Computed values

## GaAl2N3 in #8, ordered, space group Cm, 44% unlike pairs
revPBE+D3 results
computed smallest direct gap: 3.234 eV
observed: GaAl2N3 (alloy, P63mc): band gap 4.87 eV (film, optical transmittance and reflectance)

## CaSrHf2O6 in #123
DFT-PBEsol results
computed smallest direct gap: 3.957 eV

## CaB2PtO6 in #148, (10-10) plane strained biaxially by +1%
PW91 results
computed smallest direct gap: 2.289 eV

## CsKTeCl6 in #216
DFT-HSE06 results
computed smallest direct gap: 3.704 eV

## 2H ε-GaSe, +2.4% uniaxial strain parallel to [11-20]
HSE06@PBE results
computed smallest direct gap: 1.276 eV
observed: unstrained GaSe (ε, P-6m2): smallest direct gap 2.03 eV (single crystal, optical absorption)

## Cs2LiBiBr6 in #225
HSE06@PBE results
computed smallest direct gap: 4.121 eV

## Ga2AlB3N6 in #38, under 1.5 GPa pressure
HSE06@PBE results
computed smallest direct gap: 3.578 eV

## CdZnW2O8 in #3, -1.5% uniaxial strain parallel to [010]
HSE06@PBE results
computed smallest direct gap: 4.772 eV

## cubic K2PtBr6
revPBE results
computed smallest direct gap: 1.360 eV

## Al4PSbAs2 in #82, +2.4% biaxial (001) strain at constant perpendicular cell length
DFT-PBEsol results
computed smallest direct gap: 0.938 eV

## Ba3ZrTi2O9 in #35, under 7.5 GPa pressure
PW91 results
computed smallest direct gap: 2.414 eV

## SnGeSi2O8 in #47, [100], [001] shear strain component = +1.5%
PBE0@PBE results
computed smallest direct gap: 4.401 eV